DFT results

PET-MAD-S 1.6 (machine-learned potential) gives Cu₃AlS₄ (space group I-42m) (+2.25% uniaxial strain along [001]) a lowest q = 0 optical phonon frequency ν_opt (minus sign if imaginary) of 93.95 cm^-1.
r²SCAN gives In₂SnBi₂ (space group C2/m) (-1% biaxial strain in the (100) plane) an average in-plane stress (tensile positive) of -0.624 GPa.
PET-MAD-S 1.6+D3(BJ) (machine-learned potential) predicts that PoTeSe₄ (space group P2/m) (+3.6% shear strain between [100] and [010]) (remark: without LO-TO splitting) has a highest-frequency Γ mode without LO–TO splitting of 224 cm^-1.
GGA-PBEsol predicts that TaW₂Ru₂ (space group I4/mmm) has an elastic stiffness constant C33 of 283.0 GPa, an elastic stiffness constant C44 of 93.60 GPa, a direction-averaged ωp of 4.192 eV, an intraband plasma frequency ωp (E ∥ ab) of 4.674 eV, a Drude plasma energy ħω_p along the c axis of 3.005 eV and a ρ0λ averaged over transport directions of 9.102 10⁻¹⁶ Ω m².
vdW-DF2 gives BaSrGe (space group F-43m) (remark: without LO-TO splitting) a highest-frequency Γ mode without LO–TO splitting of 100 cm^-1.
LMBJ predicts that YAlWS₆ (space group P312) (remark: doubtful) has a hole effective mass mh* harmonically averaged over directions of 0.447 m_e.
GGA-PBEsol predicts that Ca2OTe (space group I-42d) has a hole effective mass mh* harmonically averaged over directions of 1.790 m_e.
GGA-PBEsol predicts that TiRu₃ (space group Pm-3m) has an elastic stiffness constant C44 of 152.9 GPa, a Hill-averaged Poisson ratio of 0.313, a longitudinal sound velocity vl (polycrystalline) of 6.395 km s⁻¹, a transverse sound velocity vt of the polycrystalline aggregate of 3.336 km s⁻¹ and a Debye characteristic temperature from elastic data of 463.6 K.
In the lab, unstrained TaNO (P21/c) shows a highest zone-centre phonon of 835 cm⁻¹ (powder, Raman at ambient conditions). r²SCAN predicts that baddeleyite-type TaNO (-1% biaxial strain in the (001) plane) (remark: without LO-TO splitting) has a highest-frequency Γ mode without LO–TO splitting of 864 cm^-1.
GGA-PBEsol gives CsPbAlCl₆ (space group P312) a heat of formation of -1.58 eV per atom.
r²SCAN gives AgCuCo2O4 (space group P-6m2) (on the lattice of AgCuFe2O4) (remark: doubtful: it relaxed to a cell whose proportions differ from the given one's by over 8%; without LO-TO splitting) a highest-frequency Γ mode without LO–TO splitting of 633 cm^-1.
vdW-DF-C09 predicts that Mg₂ZnN₂ (space group I4/mmm) (+2% uniaxial strain along [100]) has a calculated minimum direct band gap of 0.385 eV.
PBEsol+D3 predicts that K₂CdBr₃Cl (space group Cm) (remark: doubtful: it includes the strain energy of another functional's geometry) has a mixing energy relative to K₂CdBr₄ and K₂CdCl₄ in the C2/m structure of 5.682 meV atom⁻¹.
r²SCAN predicts that Cd3ZnTeS3 (space group Pmm2) has a highest Γ-point phonon frequency of the simulation cell of 286.5 cm^-1 and a mixing energy relative to Cd₃ZnS₄ and Cd₃ZnTe₄ in the Pmm2 structure of 22.60 meV atom⁻¹.
r²SCAN predicts that hexagonal InGaO3 (space group P63/mmc) (remark: doubtful: the differences between the cells may be largely numerical noise or rounding) has a static dielectric constant of 11.7.
SevenNet-0+D3(BJ) (machine-learned potential) predicts that H3OBr (space group R3m) (remark: without LO-TO splitting) has a highest-frequency Γ mode without LO–TO splitting of 2858 cm^-1.
r²SCAN predicts that ordered BaSr₀.₅Ca₃.₅Zn (space group I4mm) has a volumetric mass density of 2.636 g/cm^3, an average nearest-neighbor distance ⟨dNN⟩ of 3.572 Å, a cell parameter a of 5.512 Å, a cell parameter along the c axis of 32.08 Å and a mean bond length between the Zn site and its 8 nearest neighbours of 3.266 Å.
SevenNet-0 (machine-learned potential) predicts that ordered Rb₂S₀.₅Se₀.₅ (space group P4/mmm) has a V/N of 42.5 Å³ per atom.
HSE06+D3(BJ) predicts that ScSBr (space group C2/m) has a calculated band-gap energy of 3.04 eV.
r²SCAN gives MnRh₂Al₃ (space group P4/mmm) (-1.5% biaxial strain in the (001) plane) a V/N of 13.2 Å³ per atom.
HSE predicts that Pt5Cu (space group P4/mmm) has a calculated band-gap energy of 0.00 eV.
SevenNet-l3i5 (machine-learned potential) gives ordered GaP₀.₂₅As₀.₂₅Sb₀.₅ (space group R3m) (at 3 GPa) a lowest q = 0 optical phonon frequency ν_opt (minus sign if imaginary) of 39.41 cm^-1.
r²SCAN gives Ti₃Si₃Mo₂Ru₄ (space group I4/mmm) a DOS near EF (about ±0.4 eV) of 0.505 states/eV per atom, a highest Γ-point phonon frequency of the simulation cell of 405.0 cm^-1 and a mixing energy relative to Ti₃MoRu₂ and Si₃MoRu₂ in the P4/mmm structure of -175.1 meV atom⁻¹.
r²SCAN predicts that BaYZnAg3 (space group Cc) has a calculated band-gap energy of 0.00 eV.